DFT results

Q: What does DFT (r2SCAN) give for C15 TaCo2?
A: The average volume per atom is 12.8 Å^3/atom.
Measurements on it find a volume of 12.59 Å³/atom (diffraction).

Q: What does DFT (r2SCAN) give for Ga3AsSb2 (Imm2)?
A: The crystal density is 5.470 g/cm^3, the mean NN distance is 2.527 Å, the a-axis lattice constant is 4.234 Å, the b is 12.68 Å, the cell length c is 5.967 Å and the average of the 4 shortest interatomic distances from the Ga site is 2.590 Å.

Q: What does DFT (PBEsol) give for TaNbMo2P4 (Pmm2)?
A: The near-Fermi-level density of states (DOS, window half-width ≈ 0.2 eV) is 0.413 states/eV per atom, the Hill shear modulus is 137.6 GPa, the polycrystalline Young's modulus (Hill) is 341.6 GPa, the isotropic Poisson ratio (VRH) is 0.241, the speed of sound (longitudinal, polycrystalline) is 6.987 km/s and the speed of sound (shear waves, polycrystal) is 4.080 km/s.

Task: estimate the AM05 result for ferroelectric lithium niobate.
Answer: average volume per atom 10.6 Å^3/atom
Measurements on LiNbO3 (R3c) find a volume of 10.63 Å³/atom (293 K, diffraction).

Task: estimate the N12 result for Cd3Hg2S4Te (Imm2).
Answer: bulk modulus 53 GPa

Task: estimate the DFT (PBEsol) result for KLiSn2Br6 (R3).
Answer: theoretical smallest valence-to-conduction band gap at the same k-point 1.866 eV

Task: estimate the optB88-vdW result for C40 tantalum digermanide (P6422).
Answer: theoretical band-gap energy 0.00 eV
As measured, it has a band gap of 0 eV (C40, a metal, no gap).

Task: estimate the Tersoff (force field) result for GeSi2 (Imma) (under uniaxial strain of +0.5% in the [010] direction).
Answer: strain-induced change in total energy 0.230 meV atom⁻¹ and tension-positive uniaxial stress 0.716 GPa

Task: estimate the hybrid DFT (HSE06) result for CaMgRh2O2 (Fmmm).
Answer: frequency of the lowest Γ-point optical mode (negative values denote imaginary frequencies) -139.4 cm-1

Task: estimate the DFT (PBEsol) result for CsLiHgF6 (P3m1) (remark: doubtful: the average over energy may be far from the value at the Fermi level itself, and can even change the other way).
Answer: near-Fermi-level density of states (DOS, window half-width ≈ 0.2 eV) 0.861 states/eV per atom

Q: What does DFT (PBEsol) give for GeS2 (germanium disulfide) (I41/amd)?
A: The theoretical smallest valence-to-conduction band gap at the same k-point is 0.932 eV.

Task: estimate the BEEF-vdW result for ZnAg (R-3m).
Answer: average volume per atom 17.1 Å^3/atom
Experimentally, ZnAg (Pm-3m) has a volume of 15.72 Å³/atom (diffraction).

Task: estimate the DFT (r2SCAN) result for delta-NbNi3 (under uniaxial strain of -1% in the [010] direction).
Answer: distance from Ni to its farthest first-shell neighbor 2.692 Å and mean strain normal to the load axis 0.284 %

Q: What does DFT (r2SCAN) give for Cr2MoVN4 (P3m1) ((0001) in-plane biaxial strain of +0.8%)?
A: The frequency of the lowest Γ-point optical mode (negative values denote imaginary frequencies) is 159.4 cm-1.

Q: What does DFT (r2SCAN) give for Ga2B4As3Sb3 (P3m1) ((0001) in-plane biaxial strain of -1%)?
A: The strain-induced change in total energy is 2.747 meV atom⁻¹ and the mean biaxial stress (tension positive) is -2.378 GPa.

Task: estimate the PET-OMat-S+D3(BJ) (machine-learned potential) result for OsO4 (osmium tetroxide) (I-42m) (under an applied pressure of 8 GPa).
Answer: frequency of the lowest Γ-point optical mode (negative values denote imaginary frequencies) 178.5 cm-1